Computed values

At the LDA level, In5SnBi2SbTe [P1] (remark: doubtful: it includes the strain energy of another functional's geometry) shows an enthalpy of mixing ΔH_mix from the P1 end members In5SnSb3Te and In5SnBi3Te of 0.474 meV atom⁻¹. According to rVV10, ScSBr [C2/m] has a lowest zone-centre optic mode frequency (negative when imaginary) of 38.39 cm-1. According to optPBE-vdW, BaRuF6 [R-3m] has a net spin moment of 0.2 μB/atom. At the r²SCAN level, monoclinic wolframite-type copper(II) tungstate (under biaxial strain of +3% in the (010) plane) (remark: not the ground state) shows a mean atomic volume of 11 Å^3/atom. In the lab, unstrained CuWO4 (P-1) shows a volume of 11.10 Å³/atom (diffraction). According to GGA-PBEsol, Hf2Zr3Cu [P4/mmm] has a calculated band-gap energy of 0.0 eV. At the HSE level, MnNi5 [Cmmm] shows a bulk modulus of 139 GPa. At the HSE level, Pd2AgSn2 [P3m1] shows a mean density of states in a window of roughly ±0.2 eV centred on E_F of 0.259 states/eV per atom. According to SevenNet-0 (machine-learned potential), Li4OCl2 [I4/mmm] has a bulk modulus of 40 GPa. At the r²SCAN level, zinc tin nitride [R3m] shows a mean atomic volume of 14 Å^3/atom. At the GGA-PBEsol level, Mg3HgO4 [P-43m] shows a lowest zone-centre optic mode frequency (negative when imaginary) of 92.67 cm-1 and an optical birefringence (extraordinary minus ordinary) of 0.000. According to MACE-MPA-0 (machine-learned potential), YCuC2 [Amm2] has a lowest zone-centre optic mode frequency (negative when imaginary) of 126.8 cm-1. According to GFN1-xTB (tight binding), TaPt8 [I4/mmm] has a lowest zone-centre optic mode frequency (negative when imaginary) of 69.05 cm-1. According to AM05, Pd2Au2Zn [I4/mmm] has a mean density of states in a window of roughly ±0.2 eV centred on E_F of 0.253 states/eV per atom. At the r2SCAN+rVV10 level, tin(II) selenide [Cmc2_1] shows a mass density of 6.026 g/cm3, an average nearest-neighbor distance ⟨d_NN⟩ of 2.732 Å, an a of 4.190 Å, a unit-cell edge length b of 11.73 Å, a unit-cell edge length c of 4.434 Å and an average nearest-neighbor distance at the 4-coordinate Sn site of 2.922 Å. As measured, SnSe (orthorhombic distorted rock salt, Pnma) has a density of 6.18 g/cm³ (300 K). According to r2SCAN+rVV10, MgTlO6I [P312] (at 4 GPa) has a mean atomic volume of 12 Å^3/atom. At the GGA-PBEsol level, La4NAsSb2 [P2/m] shows a mean density of states in a window of roughly ±0.2 eV centred on E_F of 0.291 states/eV per atom, a G_Hill of 21.19 GPa, an aggregate Young's modulus Y (VRH) of 57.85 GPa, a Poisson's ratio (Voigt–Reuss–Hill average) of 0.365, a speed of sound (longitudinal, polycrystalline) of 3.885 km/s and an aggregate shear-wave velocity V_S of 1.790 km/s.